First-principles data

1. W3Ti2CN4 (P3m1): DFT (PBEsol) lowest q = 0 optical phonon frequency ν_opt (minus sign if imaginary) 85.39 cm⁻¹, phonon resistivity ρph perpendicular to c at room temperature 24.78 μΩ cm, phonon-limited resistivity along the c axis at room temperature 100.3 μΩ cm, electron-phonon interaction constant lambda 0.273, mean free path of electrons at room temperature 6.895 nm
2. SnIn2Ag2Sb (P-4m2): DFT (PBEsol) computed energy gap 0.00 eV
3. AlZnCl4 (P-1): rVV10 volume 25.7 A^3/atom
4. NiLaGe (P-6m2): RPA@r2SCAN E_form -0.69 eV per atom
5. Ir2TaScCa (I-4m2): OFR2 E_form -0.64 eV per atom
6. Mg3MnSe4 (P-42m): AM05+U+SOC magnetic moment 0.00 μ_B/atom
7. NiCo4Pd (P2/m): PBEsol+DMFT computed energy gap 0.00 eV
8. ZrO2 (zirconium(IV) oxide) (Pca21), biaxial ε∥ = -0.5%, (010) plane: DFT (PBEsol) computed Eg^dir 3.999 eV; vs lab value: unstrained ZrO2 (monoclinic, P21/c): smallest direct gap = 5.3 eV (electron energy loss spectroscopy)
9. Zn2W2NbTa3 (I4mm): DFT (PBEsol) longitudinal sound speed in the polycrystalline material 4.791 km s⁻¹, transverse elastic wave velocity in the polycrystal 2.558 km s⁻¹, Debye temperature ΘD from the average sound velocity 336.9 K
10. CuFeB2 (Imm2): DFT (PBEsol) density of states within about 0.2 eV of the Fermi energy 0.468 states/eV per atom, mean magnitude of the group velocity on the Fermi surface 3.667 10⁵ m/s, isotropic shear modulus μ (Hill approximation) 57.87 GPa, aggregate Young's modulus Y (VRH) 159.3 GPa, Poisson's ratio νH in the Hill approximation 0.376, longitudinal sound speed in the polycrystalline material 6.652 km s⁻¹
11. ZnRbP (P4/nmm): r2SCAN meta-GGA (remark: doubtful) direction-averaged hole mass mh (harmonic mean) 0.503 m₀
12. AlCuBe2S4 (I-42m): HSE06 hybrid DFT computed Eg^dir 3.497 eV
13. InAgPdNi (Pmmm): HSE06 hybrid DFT computed energy gap 0.00 eV
14. PrSeF (P4/nmm), in the PrSF lattice: DFT (PBEsol) computed energy gap 0.00 eV
15. BaCaMg (Imma): LAK volume 43.6 A^3/atom
16. ZrScN (P-6m2), biaxial ε∥ = -0.75%, (11-20) plane: r2SCAN meta-GGA lowest q = 0 optical phonon frequency ν_opt (minus sign if imaginary) 46.58 cm⁻¹
17. ZnO (F-43m): r2SCAN meta-GGA mean phonon thermal conductivity κph at a temperature of 300 K 54.10 W/m·K; vs lab value: ZnO (wurtzite, P63mc): thermal conductivity = 0.54 W/(cm K) (300 K)
18. MgB2C2 (Pnnm): RPA@r2SCAN E_form -0.24 eV per atom
19. Pb2AgLiBr6 (R3): r2SCAN meta-GGA computed Eg^dir 3.391 eV
20. Ca2Sb2O7 (calcium pyroantimonate) (C2/m): mBEEF (remark: doubtful: the cell isn't fully relaxed) direction-averaged hole mass mh (harmonic mean) 2.520 m₀
21. PtSeSO8 (Cm): HSE06+D3(BJ) computed energy gap 3.63 eV
22. Al2In3N2P3 (R3m): r2SCAN meta-GGA cell parameter a 3.791 Å, length of lattice vector c 46.48 Å, density ρ 4.473 g cm⁻³, ⟨dNN⟩ 2.215 Å
23. RuNaF6 (R-3): MS2 magnetic moment 0.38 μ_B/atom
24. Be2MgAs2 (P-3m1): r2SCAN meta-GGA cell parameter a 3.782 Å, length of lattice vector c 6.413 Å, density ρ 4.017 g cm⁻³, ⟨dNN⟩ 2.390 Å; vs lab value: a = 3.781 Å (Guinier powder X-ray diffraction)